At the DFT (LDA) level, InNi3 [Pm-3m] shows a mean atomic volume of 12 Å³ per atom.
According to DFT (PBEsol), La2Mo2C3 [C2/m] (+1.5% biaxial strain in the (100) plane) has a mean atomic volume of 16 Å³ per atom.
At the DFT (PBEsol) level, Al3Ga2InAs6 [P3m1] shows a mean atomic volume of 24 Å³ per atom.
According to DFT (PBEsol), MoNbSiC3 [P3m1] has a mean atomic volume of 12 Å³ per atom.
According to CHGNet 0.3.0 (machine-learned potential), A15 AuV3 [Pm-3n] has a mean atomic volume of 15 Å³ per atom. In the lab, AuV3 (Pm-3m) shows a volume of 15.57 Å³/atom (diffraction).
At the HISS level, NbTaZrSb [I4/mmm] shows a mean atomic volume of 20 Å³ per atom.
At the DFT (PBEsol) level, Ag3P11 [Cm] ((100) biaxial strain, ε = +1%) shows a mean atomic volume of 20 Å³ per atom. Experimentally, unstrained Ag3P11 (Cm) has a volume of 20.31 Å³/atom (diffraction).
At the DFT (r2SCAN) level, Ti7Fe4Co2 [C2/m] (remark: doubtful) shows a mean atomic volume of 14 Å³ per atom.
According to hybrid DFT (HSE06), chalcopyrite MgGeP2 (pressure: 4.5 GPa) has a mean atomic volume of 21 Å³ per atom.
At the SCAN+rVV10 level, CrTlO2Cl2 [Pmm2] (spin polarisation off) shows a mean atomic volume of 19 Å³ per atom.
At the r2SCAN+D3(BJ) level, PtSnZrSe6 [P3m1] shows a mean atomic volume of 24 Å³ per atom.
According to hybrid DFT (HSE06), MnTlAgTe2 [F222] (pressure: 2 GPa) has a mean atomic volume of 28 Å³ per atom.
According to rVV10, C6H10Cl4N4Pt [P-1] has a mean atomic volume of 12 Å³ per atom. When it is measured, the volume is 12.15 Å³/atom (293 K, diffraction).
At the MACE-MPA-0 (machine-learned potential) level, HfBi2Cu2O4SeS [Cmcm] shows a mean atomic volume of 15 Å³ per atom.
At the TM level, NbTe4 [P4/mcc] (under uniaxial strain of +0.75% in the [001] direction) shows a mean atomic volume of 29 Å³ per atom. In the lab, unstrained NbTe4 (P4/mcc) shows a volume of 27.67 Å³/atom (diffraction).
According to DFT (r2SCAN), HfNb3Pt4Si4 [Pm] has a mean atomic volume of 15 Å³ per atom.
At the DFT (r2SCAN) level, BiSc4TeSeS [P2/m] shows a mean atomic volume of 22 Å³ per atom.
According to DFT (PBEsol), LaAlTiO5 [C2/c] has a mean atomic volume of 12 Å³ per atom.
According to SevenNet-l3i5 (machine-learned potential), AlCoMn6 [P4/mmm] has a mean atomic volume of 11 Å³ per atom.
According to DFT (PBEsol), Ti2Co2Hf3Si5 [Pmm2] has a mean atomic volume of 17 Å³ per atom.
According to BEEF-vdW, Ga6TeSe2S3 [P3m1] (under uniaxial strain of +1% in the [1-100] direction) has a mean atomic volume of 27 Å³ per atom.
According to DFT (PBEsol), PtK2I6 [P4/mnc] has a mean atomic volume of 36 Å³ per atom. In the lab, PtK2I6 (P4/mnc) shows a volume of 37.90 Å³/atom (diffraction).
According to DFT (r2SCAN), Cu4La4As3P [Imm2] (pressure: 1.5 GPa) has a mean atomic volume of 21 Å³ per atom.
At the DFT (PBEsol) level, CsGeO6Cl [P312] (under uniaxial strain of +1.6% in the [11-20] direction) shows a mean atomic volume of 15 Å³ per atom.
According to DFT (PBEsol), TiSb [P213] has a mean atomic volume of 19 Å³ per atom. As measured, TiSb (P63/mmc) has a volume of 22.91 Å³/atom (diffraction).
According to DFT (r2SCAN), InBa [I4/mmm] has a mean atomic volume of 38 Å³ per atom.
At the DFT (r2SCAN) level, CrPd9Au2 [I4/mmm] (I4/mmm order with 56% unlike pairs) shows a mean atomic volume of 15 Å³ per atom.
At the rev-vdW-DF2 level, SiNH6F [R3m] shows a mean atomic volume of 10 Å³ per atom.
At the PET-OMat-S+D3(BJ) (machine-learned potential) level, As4Te2S [R-3m] (remark: doubtful: it relaxed to a cell whose proportions differ from the given one's by over 8%) shows a mean atomic volume of 23 Å³ per atom.
According to DFT (r2SCAN), ordered Ta0.8Nb0.2Mo [P4/mmm] has a mean atomic volume of 17 Å³ per atom.
According to MEAM (force field), Ni3Fe8Mn [Pmmm] (pressure: 7.5 GPa) has a mean atomic volume of 11 Å³ per atom.
According to optPBE-vdW, VCsCl6 [F-43m] has a mean atomic volume of 32 Å³ per atom.